Calculations on a sheet of WSeS (+0.75% uniaxial strain along a shortest lattice vector) with LAK yield an electron effective mass of 0.32 m_e. Calculations on Be2KBO3F2 (R-3c) ([0001] axis strained by +2.4%, remaining dimensions unchanged) with PBEsol yield an energy relative to the unstrained cell of 0.333 meV/atom and a uniaxial stress, positive in tension of 0.695 GPa. With PBE, we obtain for ordered Al0.875In0.125N (Cmmm) a theoretical smallest direct gap of 3.458 eV. Calculations on NiFe5 (Cmmm) with r2SCAN yield a magnetic moment of 2.3 μB/atom. With PBEsol+D3(BJ), we obtain for zinc-blende GaSb (F-43m) a formation energy of -0.1 eV/atom. In the lab, it shows a formation enthalpy of -41.9 kJ/mol. Calculations on hafnium(IV) silicate (HfSiO4) (P21/c) with PBEsol yield an electron effective mass of 1.34 m_e. With PBE+U, we obtain for Fe5TiO8 (R-3m) a lattice constant a of 6.035 Å and a lattice constant c of 14.99 Å. With PBEsol, we obtain for niobium monophosphide (NbP) (P63/mmc) (starting from the NiAs-type structure) a density of states within about 0.2 eV of the Fermi level of 0.418 states/eV per atom, a shear modulus (Hill average) of 115.8 GPa, a Young's modulus (Hill average) of 291.0 GPa, an energy relative to the I41md structure of 56.48 meV/atom, a Poisson's ratio (Hill average) of 0.257 and a longitudinal speed of sound in a polycrystal of 7.303 km/s. With PET-MAD-S 1.6 (machine-learned potential), we obtain for TiCs3F7 (P4/mbm) (+1.2% (001) biaxial strain) a volume of 20 Å³/atom. Measurements on unstrained TiCs3F7 (P4/mbm) find a volume of 20.60 Å³/atom (diffraction). With PBE, we obtain for Co4TaZrSi4 (C2/m) a density of states within about 0.2 eV of the Fermi level of 0.475 states/eV per atom. With LDA, we obtain for CdCl2-type nickelous chloride (R-3m) ((0001)-plane biaxial strain: +2%, cell clamped out of plane) a largest spin moment on one atom of 1.414 μB, an energy relative to the unstrained cell of 6.456 meV/atom and a mean in-plane stress, positive in tension of 2.771 GPa. As measured, unstrained NiCl2 (CdCl2 type, R-3m) has an ordered moment of 2.11 μB (for Ni). Calculations on Ag5LaBa2S6 (C2/m) (+2.4% (001) biaxial strain) with PBEsol yield a volume of 24 Å³/atom. As measured, unstrained Ag5LaBa2S6 (C2/m) has a volume of 23.47 Å³/atom (diffraction). With PBEsol, we obtain for PdAl4 (Ccce) a lattice constant a of 5.408 Å, a lattice constant b of 11.63 Å, a lattice constant c of 5.470 Å, a density of 4.137 g/cm³ and a mean distance to the nearest neighbour of 2.537 Å. With PBEsol, we obtain for cadmoselite (cadmium(II) selenide) (ε_[0001] = +1%, uniaxial) a volume of 28 Å³/atom. In the lab, unstrained CdSe (P63mc) shows a volume of 28.05 Å³/atom (diffraction). Calculations on AlInO3 (Pm-3m) (under an applied pressure of 6 GPa) with revPBE yield a theoretical band gap of 0.0 eV. Calculations on MnPtSi (F-43m) with PBEsol yield a density of states within about 0.2 eV of the Fermi level of 0.358 states/eV per atom, a mean Fermi velocity of 5.547 10⁵ m/s, a spin polarisation near the Fermi level of 65.88 % and a largest spin moment on one atom of 3.084 μB. With PET-OMAD-S+D3(BJ) (machine-learned potential), we obtain for Li2VBiO6 (R3) a lowest optical phonon at the zone centre (negative if imaginary) of 138.1 cm⁻¹. Calculations on ordered Ge2.5Si0.5N4 (F-43m) (ε_[001] = +1%, uniaxial) with PBE yield a theoretical band gap of 1.8 eV. Calculations on TiZrBa2O6 (Amm2) (+1% (001) biaxial strain) with PBEsol yield a hole mass (harmonic mean over directions) of 1.242 m_e, an energy relative to the unstrained cell of 2.468 meV/atom and a mean in-plane stress, positive in tension of 3.020 GPa. Calculations on ordered SnS0.5Se0.5 (P3m1) (constrained to the Pb2SSe lattice) with HSE06 yield a theoretical band gap of 0.0 eV. Calculations on α-trisilicon tetranitride (-1.5% (11-20) biaxial strain) with GFN1-xTB (tight binding) (remark: doubtful) yield a hole mass (harmonic mean over directions) of 2.351 m_e. With PBEsol, we obtain for Ni2Pd3PtSi3 (Amm2) a longest distance from Pt to its first shell of neighbours of 2.430 Å. Calculations on InAl2As2Sb (P3m1) with PET-OMAD-S (machine-learned potential) yield a shear modulus (Hill average) of 25.42 GPa, a Young's modulus (Hill average) of 65.98 GPa, an elastic constant C11 of 87.04 GPa, an elastic constant C12 of 37.76 GPa, an elastic constant C13 of 31.92 GPa and an elastic constant C33 of 114.1 GPa. Calculations on NbO2 (P63/mmc) with PBE+D3(BJ) yield a volume of 12 Å³/atom. In experiments on NbO2 (I41/a), the volume is 11.59 Å³/atom (diffraction).